compound  symmetry  method  remark  formation energy [eV/atom]  measured
wurtzite MgTe  -  PBE+D3(BJ)  doubtful: it includes the strain energy of another functional's geometry  -0.80  formation enthalpy -208 kJ/mol, or -1.08 eV/atom (powder, tabulated experimental enthalpy)
Cd₂ZnS₂Se  I4̄m2  WC  doubtful: it includes the strain energy of another functional's geometry  -0.65  -
PdNiSi₂  Pmn2₁  GGA-PBE  -  -0.45  -
ordered SnSe₁.₇₅S₀.₂₅  P3m1  r2SCAN+D3(BJ)  -  -0.46  -
ordered In₀.₂₅Ga₀.₇₅N  P4̄3m  GGA-PBE  doubtful: it includes the strain energy of another functional's geometry  -0.21  -
LaMg₂In₉  P3̄m1  GGA-PBE  -  -0.15  -
ilmenite NiTiO₃  -  GGA-PBEsol  not the ground state  -2.13  formation enthalpy -1202.4 kJ/mol (298 K)
ordered Cd₀.₇₅Hg₀.₂₅Te  Cm  SevenNet-l3i5 (machine-learned potential)  -  -0.39  -
RhPt  R-3m  PET-OMat-S (machine-learned potential)  -  -0.01  -
KSbS₂  C2/c  LAK  doubtful: it includes the strain energy of another functional's geometry  -0.93  -
TaZrCN  P4/mmm  GGA-PBEsol  -  -1.25  -
Ta₂Nb₂CN₃  P3m1  GGA-PBE  -  -0.95  -